Calculated properties

Compound & Space group & Theory & Volume [Å³/atom] & experimental value \\
\hline
TiSi2-type TiGe2 & - & DFT-PBE & 16 & volume = 15.97 Å³/atom (diffraction) \\
Cs4 Ge1 O4 & #114 & DFT (r2SCAN) & 25 & - \\